Computed values

Co5Pd3 (space group P-6m2) was studied in EAM (force field), where its volume equals 12.7 Å³ per atom.
Within r²SCAN, In3AlN4 (space group Pm) is found to have a volume of 14.2 Å³ per atom.
Within GGA-PBE, Ta2O5 (space group Cmmm) ([010] axis strained uniaxially by +2%) is found to have a volume of 14.3 Å³ per atom. As measured, unstrained Ta2O5 (Pmmm) has a volume of 12.73 Å³/atom (diffraction).
Within rigid-ion Morse (force field), ilmenite-type MnSnO3 (space group R-3) (+0.75% uniaxial strain along [1-100]) is found to have a volume of 12.2 Å³ per atom. When unstrained MnSnO3 (R-3) is measured, the volume is 12.02 Å³/atom (diffraction).
Within Tersoff (force field), GeSi7 (space group Pm) ([001] axis strained uniaxially by +1.2%) is found to have a volume of 20.5 Å³ per atom.
In3GaAs2Sb2 (space group R3m) (+0.5% uniaxial strain along [11-20]) was studied in PET-OMat-S (machine-learned potential), where its volume equals 31.5 Å³ per atom.
NaCu3F7 (space group C2/c) (-1.5% biaxial strain in the (010) plane) was studied in GGA-PBE (remark: doubtful), where its volume equals 12.6 Å³ per atom. In experiments on unstrained NaCu3F7 (C2/c), the volume is 12.06 Å³/atom (diffraction).
BaFe2S4 (space group P6322) (-2% uniaxial strain along [11-20]) was studied in GGA-PBEsol, where its volume equals 24.4 Å³ per atom.
ScNbB4 (space group P6/mmm) was studied in r²SCAN, where its volume equals 9.5 Å³ per atom.
Within GGA-PBEsol, wurtzite CdTe (space group P63mc) is found to have a volume of 33.9 Å³ per atom. In the lab, CdTe (F-43m) shows a volume of 34.01 Å³/atom (diffraction).
Within PET-MAD-S 1.6 (machine-learned potential), Mo (space group Fm-3m) is found to have a volume of 16.0 Å³ per atom. Experimentally, Mo (Im-3m) has a volume of 15.59 Å³/atom (diffraction).
As2Te3 (space group C2/m) was studied in PBE+D3(BJ), where its volume equals 27.5 Å³ per atom. Measurements on As2Te3 (C2/m) find a volume of 28.45 Å³/atom (diffraction).
Within DFT-LDA, InBN2 (space group R32) is found to have a volume of 12.2 Å³ per atom.
Within MACE-MPA-0 (machine-learned potential), In3AlSb4 (space group P3m1) is found to have a volume of 34.5 Å³ per atom.
Si-I was studied in WC, where its volume equals 20.2 Å³ per atom. In the lab, Si (Fd-3m) shows a volume of 20.02 Å³/atom (diffraction).
Within PET-OMat-S (machine-learned potential), TiGeO4 (space group Cmmm) is found to have a volume of 10.3 Å³ per atom.
Within PET-OMAD-S (machine-learned potential), ScSbGa4Al2N8 (space group I-4m2) is found to have a volume of 12.3 Å³ per atom.
Within PET-OMat-S+D3(BJ) (machine-learned potential), Sr2CaGa3Ge3H3 (space group R3) is found to have a volume of 18.2 Å³ per atom.
Within PBE+U, Li2NiFeF7 (space group Imma) is found to have a volume of 12.0 Å³ per atom.
Within GGA-PBE, CsLaSb2O7 (space group P4/mmm) is found to have a volume of 16.5 Å³ per atom.
BAl3As4 (space group Amm2) (Pm ordering) was studied in GGA-PBEsol, where its volume equals 20.5 Å³ per atom.
TiGeSiO6 (space group P2) (-2% biaxial strain in the (001) plane) was studied in MACE-MPA-0 (machine-learned potential), where its volume equals 16.7 Å³ per atom.
Within GGA-PBEsol, Ba5Cl2Br8 (space group P4/n) is found to have a volume of 33.8 Å³ per atom.
Within DFT-LDA, InScAl2S6 (space group Cm) is found to have a volume of 19.8 Å³ per atom.
Within GGA-PBEsol, ZrAgTeSe (space group R3m) (P = 2 GPa) is found to have a volume of 22.2 Å³ per atom.
Within MACE-MPA-0 (machine-learned potential), InGaPAs (space group P3m1) is found to have a volume of 25.2 Å³ per atom.
Within GGA-PBE, Li2FBr (space group Pmmn) is found to have a volume of 14.9 Å³ per atom.
CoAuB2 (space group Amm2) was studied in GGA-PBE, where its volume equals 10.3 Å³ per atom.
Y2Sc2InN5 (space group I4mm) (-1% biaxial strain in the (001) plane) was studied in MACE-MPA-0 (machine-learned potential), where its volume equals 13.1 Å³ per atom.
calcite-type GaBO3 was studied in r²SCAN, where its volume equals 8.6 Å³ per atom. Measurements on GaBO3 (R-3c) find a volume of 8.53 Å³/atom (100 K, diffraction).
CdHg2Zn2Te5 (space group Imm2) (+1.5% uniaxial strain along [100]) was studied in PET-OMAD-S+D3(BJ) (machine-learned potential), where its volume equals 30.7 Å³ per atom.
InBPSb (space group R3m) was studied in rev-vdW-DF2, where its volume equals 20.1 Å³ per atom.